Computed values

| Crystal | Space group | Case | Functional | Result | experimental value |
|---|---|---|---|---|---|
| LiGeSbSe3 | P21/c | - | a fit to the RPA's screening (on r2SCAN's bands) | range-separation parameter of the model dielectric function 1.17 Å⁻¹ | - |
| triclinic P2 Pt1 Si3 | P1 | - | r2SCAN+rVV10 | bulk modulus 137 GPa | - |
| Ti2Al3C4 | P63/mmc | (0001) surface | r2SCAN | E_surf 1.55 J m-2 | - |
| ZrBr | R-3m | no spin | r2SCAN | V/N 26.1 Å3/atom | ZrBr (R-3m): volume 24.86 Å³/atom (diffraction) |
| monoclinic Ba1 C1 Cl1 N1 S1 | P21/m | - | DD-r2SCANH with spin-orbit coupling | calculated E_g 6.65 eV | - |
| tetragonal Bi1 La1 Te1(111) slab | P4/nmm | - | r2SCAN | E_surf 0.51 J m-2 | - |
| Ta3GaN | Cmcm | - | r2SCAN | net magnetization 0.00 μB/atom | - |
| tetragonal Cu1 Rh2 Zr1(111) slab | P4/mmm | - | r2SCAN | E_surf 2.08 J m-2 | - |
| orthorhombic La1 Mn1 Si2 | Cmcm | - | r2SCAN | shear modulus 62 GPa; modulus of elasticity 149 GPa | - |
| wurtzite-stannite Ag2HgSnS4 | - | H interstitial defect (H_i) | r2SCAN+rVV10, against HSE06's band edges | formation energy of interstitial H⁺ with the Fermi level at the valence band maximum 0.29 eV | - |
| orthorhombic Ag1 As1 Cd1 O4 | Fdd2 | - | r2SCAN | bulk modulus 95 GPa | - |
| monoclinic Gd3 In1 O36 Ta12(010) slab | Cm | - | r2SCAN | ionization potential 6.87 eV | - |
| Mo6GaGe | Pm-3 | (111) surface | r2SCAN | E_surf 2.96 J m-2 | - |
| rhombohedral Al2 C1 N2 Ti5 | R-3m | - | r2SCAN | density 4.38 g/cm3; energy relative to the most stable decomposition products 22 meV atom⁻¹; cohesive energy E_c 5.99 eV atom⁻¹; density of states at the Fermi energy 0.42 per eV per atom | - |
| CaTiGeO5 | C2/c | - | HSE06 | calculated E_g 4.52 eV | - |
| triclinic calcium pyrovanadate | P-1 | gap: HSE06, wavelength: 589, thickness: 500 | an independent-particle absorption spectrum (r2SCAN, shifted to HSE06's gap) | calculated offset of the absorption edge above E_g 0.11 eV; optical constant n at 589 nm 2.05; birefringence (λ = 589 nm) 0.099 | - |